Calculated properties

TiNb5N6 (space group P-62m, hexagonal); HSE06; volume: 10 Å³ per atom
Zr3Cu2NiGa3 (space group P-62m, hexagonal); HISS; volume: 16 Å³ per atom
SrCa3O4 (space group Pm-3m, cubic), +1% (001) biaxial strain; rigid-ion Morse (force field); volume: 15 Å³ per atom
Mg2Sn2Se3Te (space group Cm, monoclinic); r2SCAN; volume: 26 Å³ per atom
BaIrGe (space group P4/nmm, tetragonal), -3% (001) biaxial strain; r2SCAN; volume: 29 Å³ per atom
alpha-Ti (space group P63/mmc); spline MEAM (force field); volume: 17 Å³ per atom [experiment: volume 17.66 Å³/atom (diffraction)]
Sr3CaO4 (space group Pm-3m), +0.5% uniaxial strain along [001]; PET-OMat-S (machine-learned potential); volume: 17 Å³ per atom
Sc2HfN (space group Immm, orthorhombic), -1.2% (001) biaxial strain; PBEsol; volume: 17 Å³ per atom
TaCo2Al (space group Fm-3m, cubic); HSE06; volume: 13 Å³ per atom
LaYW2N6 (space group Amm2, orthorhombic); r2SCAN; volume: 14 Å³ per atom
TaPt (space group P4/nmm, tetragonal), -1.5% (100) biaxial strain; EAM (force field); volume: 17 Å³ per atom
InGaS2 (space group P2_1/m, monoclinic); PBEsol; volume: 27 Å³ per atom
Sc2InAlN4 (space group Cmmm, orthorhombic); r2SCAN; volume: 11 Å³ per atom
Zn5GaSn (space group P4/mmm, tetragonal); HSE06; volume: 19 Å³ per atom
Ag5In (space group P4/mmm); HSE06; volume: 19 Å³ per atom
InAl4P3As2 (space group R3m, rhombohedral), pressurized to 1.5 GPa; optB86b-vdW; volume: 22 Å³ per atom
zinc-blende SiGe, +3.6% (111) biaxial strain; HSE06; volume: 23 Å³ per atom
WCo3Al2 (space group P4/mmm, tetragonal), +0.75% (001) biaxial strain; r2SCAN+rVV10; volume: 12 Å³ per atom
Ru2Si (space group Fm-3m), at 4 GPa; PBEsol; volume: 14 Å³ per atom
titanite-type CaSi2O5 (space group C2/c); r2SCAN; volume: 10 Å³ per atom [experiment: volume 10.00 Å³/atom (diffraction)]
Mg3ZnSeTe3 (space group Cm, monoclinic); SOGGA; volume: 30 Å³ per atom
Lu2S2Te (space group Immm, orthorhombic); HSE06; volume: 29 Å³ per atom
Hf2CoN (space group Cmcm, orthorhombic), uniaxial [010] strain of -2.4%; r2SCAN; volume: 14 Å³ per atom
Ag2CdGeS2Se2 (space group Fmm2, orthorhombic); HSE06; volume: 25 Å³ per atom